| formula | space group | system | lab value | functional | remark | highest optical phonon frequency at Γ [cm⁻¹] |
|---|---|---|---|---|---|---|
| potassium scandium niobium oxide KScNb$_{2}$O$_{6}$ | Amm2, No. 38 | - | - | SevenNet-0 (machine-learned potential) | without LO-TO splitting | 651 |
| hafnium zirconium sulfide HfZrS$_{4}$ | P$\bar{3}$m1, No. 164 | +4.5% biaxial strain in the (0001) plane | - | LDA | without LO-TO splitting | 309 |
| h-BN | P63/mmc | -0.75% biaxial strain in the (0001) plane | unstrained BN (hexagonal, AA' stacking, P63/mmc): highest zone-centre phonon = 1367 cm⁻¹ (infrared spectroscopy) | GFN1-xTB (tight binding) | without LO-TO splitting | 1300 |
| MoSSe | P$\bar{6}$m2, No. 187 | +0.5% uniaxial strain along [0001] | MoSSe (Janus 2H-type monolayer, P3m1): highest zone-centre phonon = 441 cm⁻¹ (monolayer, 298 K, Raman) | PBE+D3(BJ) | without LO-TO splitting | 456 |
| Al$_{4}$P$_{3}$As | Cm, No. 8 | +2.4% biaxial strain in the (001) plane | - | PBE | without LO-TO splitting | 407 |
| In5PAs4 | I-4m2 | - | - | MACE-MPA-0 (machine-learned potential) | without LO-TO splitting | 296 |
| GeAl$_{2}$HfO$_{6}$ | P4/mmm, No. 123 | - | - | PBE | without LO-TO splitting | 811 |
| In2AsSb | P3m1 | +2% biaxial strain in the (0001) plane | - | SevenNet-l3i5 (machine-learned potential) | without LO-TO splitting | 195 |
| SrSnO3 | Imma | -4.5% biaxial strain in the (001) plane | - | rigid-ion Morse (force field) | without LO-TO splitting | 932 |
| hafnium silicide HfSi | Cmmm, No. 65 | - | - | PBE | without LO-TO splitting | 308 |
| yttrium copper gallium oxide YCu$_{2}$GaO$_{4}$ | P$\bar{3}$m1, No. 164 | - | - | MACE-MPA-0 (machine-learned potential) | without LO-TO splitting | 677 |
| rock-salt SiC | - | +1% biaxial strain in the (001) plane | unstrained SiC (3C (zinc blende), F-43m): highest zone-centre phonon = 797.5 cm⁻¹ (292 K, FTIR reflectance) | PBEsol | without LO-TO splitting | 478 |